* AlCu3 in R-3m: PBEsol (remark: doubtful) density of states within about 0.2 eV of the Fermi level 0.290 states/eV per atom, mean Fermi velocity 7.558 10⁵ m/s
* Be2GeTiP4 in I-4, on the lattice of Be2GeSiP4: r²SCAN calculated smallest direct gap 1.331 eV
* cadmium telluride in R3m: HSE06 calculated band gap 1.5 eV [measured: CdTe (F-43m): band gap 1.45 eV (bulk)]
* MoNbSi2 in Imm2: PBEsol density of states within about 0.2 eV of the Fermi level 0.591 states/eV per atom, mean Fermi velocity 3.252 10⁵ m/s, shear modulus (Hill average) 74.14 GPa, Young's modulus (Hill average) 196.3 GPa, Drude plasma energy (mean over directions) 3.603 eV, resistivity times mean free path, ρλ (mean over directions) 15.17 10⁻¹⁶ Ω m²
* In2N6Sc3Y in P2/m: PBEsol volume 12 Å³ per atom
* Al2CuYZn in I4mm: PET-MAD-S 1.6 (machine-learned potential) bulk modulus 86 GPa
* LiAgRuH6 in P-6m2, on the lattice of LiInRuH6: LDA density of states within about 0.2 eV of the Fermi level 0.311 states/eV per atom
* titanium disulfide in R-3m, on the lattice of HfS2: r2SCAN+D3(BJ)+SOC calculated band gap 0.5 eV [measured: unstrained TiS2 (P-3m1): band gap 0.2 eV (approximate, degenerate semiconductor)]
* CaCu5-type Pt5Sr: r²SCAN lowest optical phonon at the zone centre (negative if imaginary) 63.54 cm⁻¹
* K4PdPtS4 in Cm: r2SCAN-L volume 25 Å³ per atom
* Au2Nb5Ta3 in Amm2, at 8 GPa: HISS density of states within about 0.2 eV of the Fermi level 0.667 states/eV per atom
* AlAuF6 in R-3: PBEsol+D3(BJ) (remark: doubtful: it includes the strain energy of another functional's geometry) energy of formation -2.0 eV per atom
* C3Ta2Ti2 in C2/m: HSE06 bulk modulus 244 GPa
* Ag5MgSr in I-4m2: r²SCAN energy of formation -0.2 eV per atom
* Cd2HgTe4Zn in P-4m2: AM05 (remark: doubtful: the gap is so narrow that the bands may be inverted) mean electron mass 0.03 electron masses
* Ag3CuGe2S4Te2 in P1: r2SCAN+D3(BJ) mean electron mass 0.11 electron masses
* tribarium tungstate in C2/m: HSE06+BSE binding energy of the lowest direct exciton 0.936 eV, energy of the lowest bright exciton 3.964 eV, refractive index at 589 nm with excitons 2.201
* AuSnSb2 in Cmmm: PET-MAD-S 1.6 (machine-learned potential) volume 26 Å³ per atom
* F6NaRb2Tl in R-3, -2.25% biaxial strain in the (0001) plane: PET-OMAD-S (machine-learned potential) energy relative to the unstrained cell 3.126 meV/atom, mean in-plane stress, positive in tension -1.311 GPa
* D019 InNi3, -2.4% uniaxial strain along [1-100], other dimensions held: LDA net moment 0.1 μB per atom
* AuInNi in Imma, +1% uniaxial strain along [010]: r²SCAN lattice constant a 5.524 Å, lattice constant b 6.706 Å, lattice constant c 5.946 Å, density 11.17 g/cm³, mean distance to the nearest neighbour 2.632 Å, shortest distance from Ni to its first shell of neighbours 2.632 Å
* skippenite (Bi2Se2Te), -1.5% biaxial strain in the (0001) plane: GFN1-xTB (tight binding) volume 27 Å³ per atom [measured: unstrained Bi2Se2Te (R-3m): volume 29.43 Å³/atom (diffraction)]
* CdHgSSe3Zn2 in Cm, -0.75% biaxial strain in the (001) plane: HSE06 lowest optical phonon at the zone centre (negative if imaginary) 29.14 cm⁻¹
* HgMgSe2 in Pmc21, +3.6% biaxial strain in the (001) plane, other dimensions held: HSE06 lowest optical phonon at the zone centre (negative if imaginary) 25.79 cm⁻¹
* Al3Cu2Ni in Imma: BEEF-vdW energy of formation -0.2 eV per atom
* CaLi2SSiTe3 in Cm: PET-OMat-S (machine-learned potential) volume 27 Å³ per atom
* B3N2P in I-4m2: PBEsol calculated smallest direct gap 1.469 eV
* GaInO3 in R3c: r²SCAN calculated band gap 2.4 eV [measured: GaInO3 (β-Ga2O3 type, C2/m): band gap 3.3 eV (approximate)]
* InNaS2 in P3m1: SOGGA mean electron mass 0.20 electron masses
* BaIrO6Si in P312, +2% uniaxial strain along [11-20]: HSE03 net moment 0.3 μB per atom
* Ba2O4Ta in I4/mmm, at 2 GPa: HSE06 density of states within about 0.2 eV of the Fermi level 0.236 states/eV per atom
* CoNi3 in R-3m: MACE-MPA-0 (machine-learned potential) volume 11 Å³ per atom